DFT results

When PtMoSe3Te (P3m1) is calculated with PBE+D3(BJ), the volume is 21.2 Å³ per atom.
We ran PET-OMat-S (machine-learned potential) on BiAu (P4/mmm) and found that its volume is 24.1 Å³ per atom.
When Ti2HfCN2 (Imm2) is calculated with PBEsol, the volume is 10.3 Å³ per atom.
We ran PET-OMAD-S (machine-learned potential) on Ni4SiGe3 (Pm) (-0.8% (100) biaxial strain) and found that its volume is 12.7 Å³ per atom.
When Ga2Pd2Sm (I4/mmm) (-1% (110) biaxial strain) is calculated with LDA, the volume is 17.7 Å³ per atom. Measurements on unstrained Ga2Pd2Sm (I4/mmm) find a volume of 18.52 Å³/atom (298 K, diffraction).
We ran rigid-ion Morse (force field) on SrCaCo2O4 (I4/mmm) (+1.5% biaxial strain in the (110) plane) (remark: doubtful: it relaxed to a cell whose proportions differ from the given one's by over 8%) and found that its volume is 13.4 Å³ per atom.
When SnZnCu2Se4 (I-42m) (+1.5% (100) biaxial strain) is calculated with r2SCAN, the volume is 23.4 Å³ per atom. When unstrained SnZnCu2Se4 (I-42m) is measured, the volume is 22.93 Å³/atom (diffraction).
We ran PBEsol on AgCo (P-6m2) and found that its volume is 13.8 Å³ per atom.
When Al4GaInP6 (P3m1) is calculated with PET-OMat-S (machine-learned potential), the volume is 21.7 Å³ per atom.
When Mg2ZrTiS6 (R3) (-2% uniaxial strain along [11-20]) is calculated with PBE, the volume is 20.2 Å³ per atom.
When ScLuSi2O7 (C2) (-0.8% (010) biaxial strain) is calculated with MACE-MPA-0 (machine-learned potential), the volume is 12.2 Å³ per atom.
We ran rev-vdW-DF2 on Ge3Sn2C3 (P3m1) (under 4 GPa) and found that its volume is 15.5 Å³ per atom.